Computed values

Compound & Symmetry & System & Theory & Remark & Result & experiment \\
\hline
hexagonal Ga2La & P6/mmm & [1-100] axis strained uniaxially by +2% & SG4 & - & cell volume per atom 23.3 Å3/atom & unstrained Ga2La (P6/mmm): volume 23.79 Å³/atom (diffraction) \\
tetragonal SnPb4S3Se2 & I4/mmm & - & PET-MAD-S 1.6 (machine-learned potential) & - & lowest zone-center optical phonon frequency (negative if imaginary) -120.0 cm⁻¹ & - \\
Zr2Ti2B3 & C2/m & - & PBEsol & - & ΔH_f -0.33 eV per atom & - \\
tetragonal AuRh6Co & P4/mmm & - & BEEF-vdW & not the ground state & magnetic moment 0.00 μB per atom & - \\